Computed values

compound; symmetry; system; functional; remark; calculated band gap [eV]; lab value
hexagonal TiPo; P63/mmc; (10-10) slab, slab thickness = 6.4 Å; DFT-LDA; -; 0.00; -
monoclinic BaCuSbSe3; P21/m; -; DFT (PBEsol); -; 0.48; -
tetragonal Ta4Ru2NiPdSn4; I-4; -; optB88-vdW; -; 0.46; -
rhombohedral MnPdS2; R-3m; (10-10) slab, slab thickness = 5.4 Å; HSE06 hybrid DFT; -; 0.00; -
CsRb3Pb4Br12; Im-3m; -; mTASK; -; 3.14; -
tetragonal Sc2As; P4/nmm; (101) slab, slab thickness = 13.9 Å; HISS+SOC; -; 0.00; -
tetragonal HfCuGe2; P4/nmm; -; HISS+SOC; -; 0.00; band gap = 0 eV (a metal, no gap)
Nb3N2; R-3c; (0001) surface, 10.3 Å film; LDA (VWN); -; 0.00; -
chalcopyrite AgGaS2; -; (110) slab, slab thickness = 16.0 Å; HSE06@PBE; -; 2.59; bulk AgGaS2 (I-42d): band gap = 2.7 eV (300 K, thermal gap)
rhombohedral RbNaTlBi; R3m; (11-20) slab, slab thickness = 5.3 Å; DFT (PBEsol); -; 0.60; -
ScRu2Bi; -; (110)-oriented film, ~9 Å thick, outermost Ru replaced by Fe; HSE06 hybrid DFT; -; 0.00; -
orthorhombic Cu2CdGeS2Se2; Fmm2; -; BLYP; -; 0.20; -
orthorhombic KSnBr3; Cmcm; (100) slab, slab thickness = 8.6 Å; HISS; -; 3.13; -
monoclinic Pt8PdAl2; C2/m; (001) slab, slab thickness = 5.9 Å; HSE06 hybrid DFT; -; 0.00; -
orthorhombic CuInS2; Pnma; (100) slab, slab thickness = 12.8 Å; r2SCAN meta-GGA; -; 1.11; bulk CuInS2 (phase not stated): band gap = 1.55 eV (77 K)
wolframite-type FeVO4; P2/c; -; DFT-LDA; not the ground state; 0.00; FeVO4 (P-1): optical gap = 2.1 eV
MnP-type FeAs; -; (001) slab, slab thickness = 8.9 Å; HSEsol; not the ground state; 0.00; bulk FeAs (Pnma): band gap = 0 eV (metallic, no gap)
monoclinic TaO2; P21/c; (001) slab, slab thickness = 7.6 Å; DFT (PBEsol); -; 0.00; TaO2 (P42/mnm): band gap = 0.3 eV (film, spectroscopic ellipsometry)
monoclinic CuZrF6; C2/m; (001) slab, slab thickness = 12.4 Å; HSE06 hybrid DFT; doubtful; 4.44; -
tetragonal ordered RhCoHgAl0.5Ga0.5; P-4m2; -; r2SCAN meta-GGA; -; 0.00; -
monoclinic ordered In2Al2.5Ga0.5As4Bi; C2; -; r2SCAN meta-GGA; -; 0.45; -
trigonal Pb2SnSTe2; P-3m1; -; DFT (PBEsol); doubtful: the gap is so narrow that the bands may be crossed or inverted; 0.11; -
triclinic Cu3AgGe2S6; P1; -; HSE06 hybrid DFT; -; 1.45; -
monoclinic PdV2S2Se4; C2/m; freestanding sheet, 1 monolayer; HSE06 hybrid DFT; -; 0.00; -